First-principles data

At the r2SCAN meta-GGA level, delafossite silver aluminate in R-3m (remark: without LO-TO splitting) shows a top zone-centre optical mode of 713 cm-1. Experiment gives it a highest zone-centre phonon of 711 cm⁻¹ (3-layer polytype, powder, Raman). At the HSE06 hybrid DFT level, GaInNa2H4 in Amm2 (remark: without LO-TO splitting) shows a top zone-centre optical mode of 1648 cm-1. At the DFT (PBEsol) level, Y4AsSbBi2 in P2/m (remark: without LO-TO splitting) shows a top zone-centre optical mode of 186 cm-1. At the optB88-vdW level, delafossite CuScO2 in R-3m (+1.5% biaxial strain in the (11-20) plane, other dimensions held) (remark: without LO-TO splitting) shows a top zone-centre optical mode of 645 cm-1. At the PET-OMat-S (machine-learned potential) level, GaAuSe2 in P4_2/m (+2% biaxial strain in the (110) plane, other dimensions held) (remark: without LO-TO splitting) shows a top zone-centre optical mode of 266 cm-1. According to SevenNet-l3i5 (machine-learned potential), PdPtFe2 in P4/mmm (+1.6% biaxial strain in the (001) plane) (remark: without LO-TO splitting) has a top zone-centre optical mode of 202 cm-1. At the DFT (PBEsol) level, Bi4Ga4CdS in R3m (remark: without LO-TO splitting) shows a top zone-centre optical mode of 303 cm-1. According to DFT (PBEsol), TlLiCs2Cl6 in Fm-3m (+1% biaxial strain in the (001) plane) (remark: without LO-TO splitting) has a top zone-centre optical mode of 258 cm-1. At the r2SCAN meta-GGA level, NaScTe2 in P-42_1m (remark: without LO-TO splitting) shows a top zone-centre optical mode of 260 cm-1. At the r2SCAN meta-GGA level, Nb2VMn in Fm-3m (remark: without LO-TO splitting) shows a top zone-centre optical mode of 271 cm-1. At the r2SCAN meta-GGA level, NiTi in P21/m (-2% uniaxial strain along [100]) (remark: without LO-TO splitting) shows a top zone-centre optical mode of 256 cm-1. At the HSE06 hybrid DFT level, ZnAg2SiSSe3 in Cm (-0.8% biaxial strain in the (100) plane) (remark: without LO-TO splitting) shows a top zone-centre optical mode of 481 cm-1.